Simulation summary

tin(II) tungstate (SnWO4) (#109); r2SCAN meta-GGA; n(193 nm) 1.675; 193 nm extinction coefficient 1.082
niobium(IV) sulfide (NbS2) (#194); r2SCAN+D3(BJ); atomic volume 19.1 Å³ per atom
BeCu2SiSe2S2 (#38), 3/3 superlattice; PET-MAD-S 1.6 (machine-learned potential); E_f -0.56 eV/atom
ErPdAsP (P4/nmm); PBEsol+DMFT; maximum long-time d-shell magnetic moment in the paramagnetic phase 0.038 μB; max. instantaneous d moment 0.783 μB; quasiparticle mass enhancement 1.022
CaPbCu4O6 (#25), 1/1 superlattice; r2SCAN meta-GGA; computed bandgap energy 0.00 eV
Sc2TeS (#160); r2SCAN meta-GGA; computed bandgap energy 0.00 eV
InGaAl2Sb2As2 (#3), 1/1 superlattice; DFT (PBEsol); atomic volume 21.6 Å³ per atom
MgVIrZn (#216); SG4; strong-absorption edge at α = 10 × 10⁴ cm⁻¹ 0.716 eV; optical reflectivity at a wavelength of 589 nm 58.34 %; n(589 nm) 2.775; 589 nm extinction coefficient 3.521; n(193 nm) 1.310; 193 nm extinction coefficient 1.909
NbMo2Al (#123); HSE06 hybrid DFT; C33 248.1 GPa; C44 131.4 GPa; maximum phonon frequency at Γ (simulation cell) 346.7 cm-1; polycrystalline Poisson's ratio ν (Hill average) 0.348; longitudinal acoustic velocity (polycrystalline average) 6.118 km s⁻¹; isotropic aggregate V_S 2.952 km s⁻¹
LaPdGe2 (#63); AM05; D(E) averaged from about 0.4 eV below to about 0.4 eV above E_F 0.423 states/eV per atom
Zr4TaWAu2 (#123), 1/1 superlattice; rev-vdW-DF2; D(E) averaged from about 0.4 eV below to about 0.4 eV above E_F 0.912 states/eV per atom
MoNi3Cu4 (#115); MS1 (remark: doubtful: it includes the strain energy of another functional's geometry); E_f 0.17 eV/atom
CaCdSi2O6 (#123), 1/1 superlattice; MACE-MPA-0 (machine-learned potential); atomic volume 9.4 Å³ per atom
HfCr2 (Fd-3m); HISS; bulk elastic modulus 224 GPa
Nb2S3 (#11); PET-MAD-S 1.6 (machine-learned potential); atomic volume 18.2 Å³ per atom
Ti2Ni (#139); DFT (PBEsol); E_f -0.31 eV/atom [lab value: Ti2Ni (Fd-3m): formation enthalpy = -75.8 kJ/mol, or -0.262 eV per atom (give or take 0.018, by solution calorimetry)]